First-principles data

DFT-r2SCAN run on Mn₄Pd₈MgZnBi₂ (space group C2/m) finished: polycrystalline longitudinal elastic wave velocity v_l = 3.897 km s⁻¹, transverse acoustic velocity v_T in polycrystalline form = 1.687 km s⁻¹, Debye characteristic temperature from elastic data = 223.1 K
DFT-HSE06 run on TiVO₄ (space group P2₁2₁2₁) finished: maximum atom-resolved spin moment = 0.818 Bohr magnetons
DFT-HSE06 run on PbTiAs₂O₈ (space group P3̄), same cell size and shape as BaTiAs₂O₈ finished: calculated energy gap = 4.37 eV
DFT-HSE06 run on AuGaCl₄ (space group I4̄) finished: CBM effective mass = 0.51 m₀
PET-OMat-S (machine-learned potential) run on A15 Cr₃Ir finished: V/N = 12.6 A^3/atom [experiment: volume 12.71 Å³/atom (diffraction)]
DFT-HSE06 run on Cd₃Hg₃SSe₅ (space group Cm) finished: V/N = 28.7 A^3/atom
vdW-DF-C09 run on CuO₂F (space group C222₁), ε_biax = -3% in the (001) plane finished: N(E) within ~0.2 eV of E_F = 0.240 states/eV per atom, energy difference ΔE with respect to the unstrained lattice = 8.211 meV/atom, mean biaxial stress (tension positive) = -4.612 GPa
LAK run on Cd3Mg2Te5 (space group R3m) finished: CBM effective mass = 0.14 m₀
DFT-r2SCAN run on Rb₂FeSe₂O₆ (space group R3̄m), same cell size and shape as K₂FeSe₂O₆ finished: maximum atom-resolved spin moment = 3.579 Bohr magnetons
DFT-HSE06 run on double perovskite NaLa₂TaO₆ finished: a-axis length = 5.682 Å, b-axis lattice constant = 5.973 Å, length of lattice vector c = 9.900 Å, crystal density = 6.896 g/cm³, average nearest-neighbour interatomic distance = 2.097 Å, conventional-cell β = 124.1 °
PET-MAD-S 1.6 (machine-learned potential) run on Mg₃YTe₄ (space group Cmmm) finished: V/N = 27.7 A^3/atom
DFT-r2SCAN run on GaAlAsSb (space group Pmc2₁) finished: E_form = -0.35 eV atom⁻¹
DFT-r2SCAN run on CuCrO₂ (copper(I) chromite) (space group P6₃/mmc), ε_biax = +1.5% in the (0001) plane finished: magnetic moment per atom = 0.75 μB/atom
DFT-PBEsol run on Cs2ReF6 (space group P-3m1), +1.5% biaxial strain in the (0001) plane, other dimensions held finished: maximum atom-resolved spin moment = 2.459 Bohr magnetons, energy difference ΔE with respect to the unstrained lattice = 0.603 meV/atom, mean biaxial stress (tension positive) = 0.867 GPa
PBEsol+DMFT run on VW3Se8 (space group Pmm2) finished: highest long-lived on-site d-electron moment in the paramagnetic (PM) phase = 0.395 Bohr magnetons, highest instantaneous on-site magnetic moment of the d electrons = 1.852 Bohr magnetons, effective mass enhancement = 1.256
PET-OMat-S (machine-learned potential) run on YNiGeSi (space group Cmcm) finished: E_form = -0.81 eV atom⁻¹
DFT-r2SCAN run on TiNb₂Ru₄Al (space group R3̄m), ε_biax = -2% in the (0001) plane finished: ε_⊥ (normal to the (0001) plane) = 1.869 %
SevenNet-l3i5 (machine-learned potential) run on Zn₅CdB₂P₂O₁₄ (space group P1) finished: V/N = 11.8 A^3/atom
DFT-PBEsol run on Hf₂GeSiO₈ (space group P4̄m2) finished: calculated energy gap = 2.80 eV
DFT-HSE06 run on Ni3Ga (space group I4/mmm) finished: calculated energy gap = 0.00 eV [experiment: Ni3Ga (Cu3Au type, Pm-3m): band gap 0 eV (a metal, no gap)]
DFT-r2SCAN run on MnPdNi (space group C2/m), at p = 7.5 GPa finished: maximum first-shell Mn–neighbour separation r_max = 2.779 Å, relative volume change = -4.252 %
r2SCAN+D3(BJ) run on OsHBr₂Cl₄ (space group C2/m) finished: V/N = 24.6 A^3/atom
DFT-HSE06 run on Cs₄K₂SbP (space group P6̄m2), -1% axial strain in the [0001] direction finished: a-axis length = 6.089 Å, length of lattice vector c = 11.64 Å, crystal density = 3.389 g/cm³, average nearest-neighbour interatomic distance = 3.638 Å, shortest Cs–neighbor distance in the first coordination shell = 3.725 Å, maximum first-shell Cs–neighbour separation r_max = 4.057 Å
DFT-HSE06 run on RaAg₂SiS₄ (space group I222), +1.2% shear, axes [010] and [001] finished: calculated min. direct gap = 2.739 eV, harmonic mean of the directional hole effective masses = 0.514 m₀, energy difference ΔE with respect to the unstrained lattice = -0.188 meV/atom, shearing stress = 0.228 GPa
DFT-PBEsol run on InGa₄Al₂N₇ (space group R3m) finished: CBM effective mass = 0.19 m₀
DFT-r2SCAN run on Pb₃SnS₂Se₂ (space group Pmm2) finished: V/N = 27.8 A^3/atom
DFT-HSE06 run on Ta₂Ir (space group I4/mmm) finished: calculated energy gap = 0.00 eV
PET-MAD-S 1.6 (machine-learned potential) run on Ag₂CuGeSe₂Te₂ (space group P1) (remark: without LO-TO splitting) finished: ω_max(Γ) = 248 cm⁻¹
SevenNet-0 (machine-learned potential) run on Ta₄IrCu₃ (space group Pmmm), +0.75% axial strain in the [010] direction finished: V/N = 15.3 A^3/atom
PET-OMat-S (machine-learned potential) run on TiV3W8 (space group P-4m2) finished: VRH shear modulus G = 73.04 GPa, polycrystalline Young's modulus (Hill) = 196.5 GPa, second-order elastic constant C11 = 317.8 GPa, second-order elastic constant C12 = 140.6 GPa, second-order elastic constant C13 = 174.8 GPa, second-order elastic constant C33 = 283.4 GPa
r2SCAN+D3(BJ) run on BaIn₂O₄ (space group R3̄m) finished: CBM effective mass = 0.41 m₀
DFT-HSE06 run on HfZr₄Zn₅ (space group P4/mmm), +1.6% axial strain in the [100] direction finished: calculated energy gap = 0.00 eV